{"compound": "NbAs", "space_group": "I41md", "method": "SCAN", "remark": "doubtful: it includes the strain energy of another functional's geometry", "formation energy from the elements [eV atom⁻¹]": -0.76}
{"compound": "Hg4SSe3", "space_group": "P3m1", "method": "SCAN", "formation energy from the elements [eV atom⁻¹]": -0.17}
{"compound": "InBPAs", "space_group": "Pmm2", "method": "PET-MAD-S 1.6 (machine-learned potential)", "formation energy from the elements [eV atom⁻¹]": 0.02}
{"compound": "Ag2Co7Sn3", "space_group": "P3m1", "method": "PBE", "remark": "doubtful: it includes the strain energy of another functional's geometry", "formation energy from the elements [eV atom⁻¹]": 0.20}
{"compound": "tetragonal HfO2", "observed": "HfO2 (phase not stated): formation enthalpy -1120 kJ/mol, or -3.87 eV/atom (298 K)", "method": "SevenNet-0 (machine-learned potential)", "formation energy from the elements [eV atom⁻¹]": -3.53}
{"compound": "Y2BiP3", "space_group": "P-6m2", "method": "RPBE", "remark": "doubtful: it includes the strain energy of another functional's geometry", "formation energy from the elements [eV atom⁻¹]": -0.80}
{"compound": "V3PdZn8", "space_group": "P4/mmm", "method": "optB88-vdW", "remark": "not the ground state; doubtful: it includes the strain energy of another functional's geometry", "formation energy from the elements [eV atom⁻¹]": -0.11}
{"compound": "Ta2PdS6", "space_group": "C2/m", "method": "PBE+D3(BJ)", "formation energy from the elements [eV atom⁻¹]": -0.95}
{"compound": "NaLaS2", "space_group": "R-3m", "method": "PBE", "formation energy from the elements [eV atom⁻¹]": -1.88}
{"compound": "HfTiO4", "space_group": "P-4m2", "observed": "HfTiO4 (orthorhombic alpha-PbO2 type, disordered, Pbcn): formation enthalpy -2034 kJ/mol (powder, 298 K, oxide-melt solution calorimetry with tabulated oxide enthalpies)", "method": "r2SCAN", "remark": "doubtful: it includes the strain energy of another functional's geometry", "formation energy from the elements [eV atom⁻¹]": -3.50}
{"compound": "ZrHfO4", "space_group": "I-4m2", "method": "PBEsol", "formation energy from the elements [eV atom⁻¹]": -3.51}
{"compound": "Y2MgSe4", "space_group": "Fd-3m", "method": "PBE", "formation energy from the elements [eV atom⁻¹]": -1.72}
{"compound": "Re2Ag", "space_group": "Cmmm", "method": "PET-MAD-S 1.6 (machine-learned potential)", "remark": "doubtful: it relaxed to a cell whose proportions differ from the given one's by over 8%", "formation energy from the elements [eV atom⁻¹]": 0.74}
{"compound": "YSc4N5", "space_group": "C2/m", "method": "PBEsol", "formation energy from the elements [eV atom⁻¹]": -2.02}
{"compound": "SrHf7", "space_group": "Pmm2", "method": "BLYP", "formation energy from the elements [eV atom⁻¹]": 0.23}
{"compound": "SiS2", "space_group": "P21/c", "observed": "SiS2 (Ibam): formation enthalpy -250.6 kJ/mol (298 K)", "method": "PBE+D3(BJ)", "formation energy from the elements [eV atom⁻¹]": -0.75}